DD-RSH-CAM gives MgHfPb2O6 (magnesium hafnium lead oxide) (F-43m) a calculated smallest direct gap of 3.551 eV and a median energy of optical excitations of 8.543 eV. HSE06+D3 gives O2BrF (Cc) (at 3 GPa) a calculated smallest direct gap of 4.138 eV. r2SCAN+D3(BJ)-ATM gives Pt2S3Se3Sn (P3m1) (-0.8% biaxial strain parallel to (0001)) a calculated smallest direct gap of 1.177 eV. AK13 gives GeO5Sr3 (P-43m) a calculated smallest direct gap of 4.900 eV. r2SCAN+rVV10 predicts that Lu2InGa2N5 (lutetium indium gallium nitride) (I4mm) has a calculated smallest direct gap of 0.837 eV. r2SCANh predicts that Pt2Se5TeTi (Cm) has a calculated smallest direct gap of 0.774 eV. HSE06 gives Al2SSe2 (I41md) (P = 2 GPa) a calculated smallest direct gap of 3.435 eV and a median energy of optical excitations of 7.469 eV. HSE06 predicts that rock-salt BaS (+0.8% biaxial strain parallel to (111)) has a calculated smallest direct gap of 3.275 eV. Experimentally, unstrained BaS (NaCl structure, Fm-3m) has a smallest direct gap of 3.94 eV (2 K, at X). HSE06+D3 predicts that C16H8N2 (P-1) (at 1.5 GPa) has a calculated smallest direct gap of 2.086 eV. r2SCAN+D3(BJ) gives HfSe2I2 (P-1) a calculated smallest direct gap of 1.560 eV. DD-r2SCANH gives C7H10O5 (P21) (P = 3 GPa) a calculated smallest direct gap of 8.735 eV. HSE06 gives C4GeSi3 (Amm2) a calculated smallest direct gap of 3.564 eV. GW (G0W0 from HSE06) gives MgSnO2 (Imma) (on the lattice of CdSnO2) a calculated smallest direct gap of 3.234 eV. HSE06+D3 predicts that tungstenite (S2W) (P63/mmc) (shear strain of +3.6% between the [1-100] and [0001] directions) has a calculated smallest direct gap of 2.357 eV, an energy difference ΔE with respect to the unstrained lattice of 0.796 meV/atom and a shearing stress of 0.382 GPa. Measurements on S2W (P63/mmc) find a smallest direct gap of 1.97 eV (roughly, as the A exciton's energy, at an unstated temperature, by spectroscopic ellipsometry, on exfoliated multilayer flakes). PBEsol+D3(BJ) predicts that chalcopyrite AgGaSe2 (shear strain of +2.25% between the [110] and [001] directions) has a calculated smallest direct gap of 0.275 eV. In experiments on unstrained AgGaSe2 (I-42d), the band gap is 1.7 eV (optical absorption edge). HISS predicts that weberite-type La3NbO7 (Pnma) (-2.4% biaxial strain parallel to (100)) has a calculated smallest direct gap of 5.053 eV and a hole effective mass (harmonic mean over directions) of 1.869 m0. r2SCAN-L predicts that C22F14 (P21/c) (-1% biaxial strain parallel to (010)) has a calculated smallest direct gap of 0.667 eV. Experimentally, C22F14 (P21/c) has an optical gap of 1.78 eV (film, spectroscopic ellipsometry). PBEsol+D3(BJ) gives rhombohedral LaAlO3 (R-3c) (+1% biaxial strain in the (10-10) plane) a calculated smallest direct gap of 3.780 eV. Measurements on unstrained LaAlO3 (R-3c) find a band gap of 5.6 eV (single crystal, optical measurement). HSE06 predicts that Pb5ZnSe6 (C2/m) (+2% uniaxial strain along [001]) has a calculated smallest direct gap of 1.190 eV. HSE06 predicts that Pb3HfMn2O9 (lead hafnium manganese oxide) (P-3m1) has a calculated smallest direct gap of 2.352 eV and a maximum spin magnetic moment on a single atom of 2.874 Bohr magnetons. B3LYP predicts that Hg3SeTe2 (I-4m2) has a calculated smallest direct gap of 0.261 eV. r2SCAN+rVV10 gives C9H7P3 (P-1) (+1% biaxial strain parallel to (001)) a calculated smallest direct gap of 1.442 eV. PBEsol gives MgInBr3 (magnesium indium bromide) (Pnma) a calculated smallest direct gap of 2.151 eV. r2SCAN gives C8H6N2O2Te4 (P-1) (+2% biaxial strain parallel to (010)) (remark: doubtful: the gap is so narrow that the bands may be crossed or inverted) a calculated smallest direct gap of 0.155 eV. r2SCAN gives PbHgZn2Te2Se2 (P1) a calculated smallest direct gap of 1.393 eV. GLLB-SC gives In2ZrCl6 (indium zirconium chloride) (P-31m) (P = 3 GPa) a calculated smallest direct gap of 2.716 eV. HSE06 gives Ag2GeS4Sr (Pmn21) (+3% biaxial (100) strain at constant perpendicular cell length) a calculated smallest direct gap of 2.582 eV, an energy difference ΔE with respect to the unstrained lattice of 9.207 meV/atom and a half-trace of the in-plane stress tensor (compression negative) of 1.993 GPa. LDA predicts that ZnAs2 (zinc arsenide) (Pna21) has a calculated smallest direct gap of 0.931 eV. Experiment gives ZnAs2 (P21/c) a band gap of 0.98 eV (300 K, exciton line in transmission plus binding energy). HSE12 predicts that AuAlSe2 (I-42d) has a calculated smallest direct gap of 1.418 eV and a hole effective mass (harmonic mean over directions) of 0.350 m0. HSE06 gives Li2S2SiTe2Zn (C2) a calculated smallest direct gap of 2.726 eV. PBE0 gives MgPbSnTe3 (magnesium lead tin telluride) (P3m1) a calculated smallest direct gap of 1.505 eV. HSE06 gives tetragonal BaTiO3 (P4mm) (+1.8% shear strain between [100] and [001]) a calculated smallest direct gap of 4.062 eV, an energy difference ΔE with respect to the unstrained lattice of 0.398 meV/atom and a shearing stress of 1.530 GPa. Experiment gives unstrained BaTiO3 (tetragonal, P4mm) a smallest direct gap of 3.13 eV (single crystal, 298 K, from k^2 extrapolation, optical absorption edge).